First-principles data

At the LDA level, Sn2SSe [Pmn21] shows an atomic volume of 24.3 Å³ per atom.
At the LDA level, AlB2N3 [Fmm2] shows an atomic volume of 10.5 Å³ per atom.
According to PBEsol, hcp cadmium [P63/mmc] has an atomic volume of 20.9 Å³ per atom. In experiments on it, the volume is 21.59 Å³/atom (diffraction).
At the PBE level, ScBSe3 [I-4m2] (-1.5% isotropic strain within the (001) plane) shows an atomic volume of 20.1 Å³ per atom.
According to PBEsol, Na2Mn2PAs [P4mm] (spins alternating (001) planes) has an atomic volume of 16.8 Å³ per atom.
According to PET-OMat-S (machine-learned potential), TaNbAsP [Imm2] has an atomic volume of 16.9 Å³ per atom.
At the AM05 level, LiZn3 [Fm-3m] shows an atomic volume of 13.0 Å³ per atom.
At the PET-OMat-S (machine-learned potential) level, LiSc2Ga2 [P4/mbm] (-2.4% isotropic strain within the (100) plane) shows an atomic volume of 19.1 Å³ per atom.
According to PW91, HfZr3O8 [P-4m2] (+1.5% biaxial strain in the (001) plane) has an atomic volume of 11.7 Å³ per atom.
According to PBE, Sr2ZrRuO6 [I4/m] ([100] axis strained uniaxially by +1.5%) has an atomic volume of 13.3 Å³ per atom.
At the CHGNet 0.3.0 (machine-learned potential) level, aluminum vanadate [I-4m2] shows an atomic volume of 10.5 Å³ per atom.
At the optB88-vdW level, ZrO2 [P42/nmc] shows an atomic volume of 11.5 Å³ per atom. In experiments on ZrO2 (P42/nmc), the volume is 11.16 Å³/atom (diffraction).
According to GFN1-xTB (tight binding), Si2GeSn [R3m] ([1-100] axis strained uniaxially by +0.8%) has an atomic volume of 25.2 Å³ per atom.
According to PBE, SmCo3P7 [R-3c] has an atomic volume of 15.4 Å³ per atom.
At the PBEsol level, Cs2Ni3P2I2 [Fmm2] (under 1 GPa pressure) shows an atomic volume of 26.7 Å³ per atom.
According to optB88-vdW, trigonal tellurium has an atomic volume of 34.7 Å³ per atom. Experiment gives Te (P3121) a volume of 33.99 Å³/atom (diffraction).
According to PBEsol+U, CaSnTi2O6 [P4/mmm] has an atomic volume of 11.8 Å³ per atom.
At the PBE level, Ba2ZrTiO6 [P4/mmm] (+1% uniaxial strain along [001]) shows an atomic volume of 14.2 Å³ per atom.
According to r2SCAN, Ga2PAs [P-4m2] has an atomic volume of 21.5 Å³ per atom.
At the PET-OMat-S (machine-learned potential) level, L12 Ni3Pt [Pm-3m] shows an atomic volume of 12.1 Å³ per atom.
At the PBEsol level, Pb2HfNbO6 [P4/mmm] (+1.2% biaxial strain in the (110) plane) shows an atomic volume of 13.7 Å³ per atom.
According to SevenNet-l3i5 (machine-learned potential), AgMo3 [Cmmm] has an atomic volume of 16.3 Å³ per atom.
According to PBEsol, B1 indium nitride has an atomic volume of 12.8 Å³ per atom. When InN (P63mc) is measured, the volume is 15.39 Å³/atom (diffraction).
At the LAK level, MgZnAsCl [P3m1] (under 1.5 GPa pressure) shows an atomic volume of 23.5 Å³ per atom.
At the PBEsol level, Al2NP [R3m] (+2% isotropic strain within the (11-20) plane) shows an atomic volume of 15.3 Å³ per atom.
At the Stillinger-Weber (force field) level, HgZnSTe [R3m] (under 8 GPa pressure) shows an atomic volume of 24.2 Å³ per atom.
At the PBEsol level, MgScGaO4 [R3m] shows an atomic volume of 11.2 Å³ per atom.
At the PBE+D3(BJ) level, WReSSe3 [P3m1] (under 1 GPa pressure) shows an atomic volume of 18.7 Å³ per atom.
At the SevenNet-l3i5 (machine-learned potential) level, HfTi4N5 [R-3m] ([11-20] axis strained uniaxially by -0.75%) shows an atomic volume of 10.0 Å³ per atom.
According to rev-vdW-DF2, Pb2Si3C4Ge [P3m1] (+1.5% isotropic strain within the (0001) plane) has an atomic volume of 15.6 Å³ per atom.
According to r2SCAN, Na2SiBrI5 [I4mm] has an atomic volume of 40.7 Å³ per atom.
At the PBEsol level, HgZn3S4 [P3m1] (-1% isotropic strain within the (10-10) plane) shows an atomic volume of 20.5 Å³ per atom.